First-principles data

Crystal & Space group & System & Method & Remark & Result & experimental value \\
\hline
Heusler Co$_{2}$TiSn & Fm$\bar{3}$m & double counting: fixed, kelvin: 600 & PBEsol+DMFT at 600 K with a fixed double counting, paramagnetic & - & E$_{g}$ (DMFT, paramagnetic) 0.0 eV; m*/m$_{DFT}$ from DMFT 2.1; Sommerfeld constant per formula unit calculated within DMFT 26.1 mJ/(mol K²); largest persistent on-site moment along one axis in the paramagnetic DMFT solution 0.6 μB; largest unscreened (instantaneous) local moment along one axis within DMFT 1.59 μB & - \\
EuPdPt & Cmcm & - & r²SCAN & - & modulus of elasticity in shear 44 GPa; Young's modulus E 118 GPa & - \\
NiRuF$_{8}$ & C2/m & - & r²SCAN & the magnetic order is undecided & net magnetic moment μ 0.00 μB/atom & - \\
MgAu2Ga & Fm-3m & - & PBE & - & average volume per atom 17.7 Å³/atom & MgAu2Ga (P63/mmc): volume = 17.91 Å³/atom (297 K, diffraction) \\
rhombohedral ZnIn$_{2}$S$_{4}$ & R3m & - & r²SCAN+rVV10 & - & average volume per atom 22.7 Å³/atom & volume = 22.65 Å³/atom (diffraction) \\
Fe$_{4}$HgBi$_{12}$ & Im$\bar{3}$ & - & PBE & - & maximum local magnetic moment 1.69 μB; volume magnetization μ$_{0M}$ 0.00 T; abs((N_↑ − N_↓)/(N_↑ + N_↓)) at E$_{F}$ 0.0 %; energy of the lowest non-ferromagnetic order relative to the ferromagnetic state -16 meV per magnetic atom & - \\
CaTa$_{2}$O$_{5}$Cl$_{2}$ & I4/mmm & - & r²SCAN+rVV10 & - & net magnetic moment μ 0.00 μB/atom & - \\
Li3NbO4 & P63/mmc & - & LDA & - & average volume per atom 9.9 Å³/atom & Li3NbO4 (C2/m): volume = 9.39 Å³/atom (20 K, diffraction) \\